Simulation summary

- HgCaSr3 (space group Cm): DFT (r2SCAN) (remark: the magnetic order is undecided) magnetic moment per atom 0.1 μB/atom
- Ho2O2CN2 (space group P-3m1): hybrid DFT (HSE06) (remark: 4f levels left out) calculated band gap Eg 5.2 eV
- BeZn3Se4 (space group I-42m): DFT (r2SCAN) calculated band gap Eg 2.5 eV
- Ca2PN3 (space group Cmce): r²SCAN+U+rVV10 shear modulus μ 78 GPa, Young's modulus of elasticity 196 GPa
- Sm4SrBaO8 (space group Pmc2_1): r²SCAN+rVV10 shear modulus μ 57 GPa, Young's modulus of elasticity 144 GPa
- Ga7Te10 (space group R32): r²SCAN+rVV10 cell volume per atom 31 Å³/atom [observed: volume 31.10 Å³/atom (diffraction)]
- CdSc3N (space group Pm-3m): DFT (r2SCAN) formation energy -1.1 eV atom⁻¹
- ilmenite-type lithium metaniobate (space group R-3): r²SCANh, of the electrons alone, at long wavelengths refractive index anisotropy (Δn) 0.361, index of refraction 1.998 [observed: LiNbO3 (R3c): size of the birefringence 0.09 (single crystal, at 589 nm), refractive index 2.272 (single crystal, at 700 nm)]
- scheelite-type yttrium vanadate (space group I4_1/a): DFT (r2SCAN) electronic contribution to the dielectric constant from r2SCAN 4.60
- Sb2S3 (diantimony trisulfide) (space group R-3m): HSE06+D3 formation energy -0.2 eV atom⁻¹ [observed: Sb2S3 (phase not stated): formation enthalpy -33.9 kcal/mol, or -0.294 eV/atom (lilac form; from rhombic S)]
- (010) VCuF6 surface (space group P-1): DFT (r2SCAN) E_surf 0.2 J m-2
- MnMgN2 (space group R-3m): DFT (r2SCAN) bulk modulus 218 GPa
- Ga2Mg2BaN4 (space group Cm): hybrid DFT (HSE06) cell volume per atom 13 Å³/atom
- In4Rh2Sc5 (space group Pbam): DFT (r2SCAN) L* 76, CIE a* 0.00, lowest plasma energy Ep over electric-field directions 2.28 eV, principal plasma energy ratio ħω_p,mid/ħω_p,max 0.58, solar absorptance αs (flat surface) 44 %, absolute reflectance anisotropy between polarizations at 633 nm 4 points
- NiCoPr4 (space group Pmc2_1): DFT (r2SCAN) (remark: 4f moments left out) magnetic moment per atom 0.0 μB/atom
- GdIr (space group Cmcm): DFT (r2SCAN) crystal density 13.25 g/cm³, cohesion energy 6.32 eV atom⁻¹, DOS at the Fermi level 0.21 per eV per atom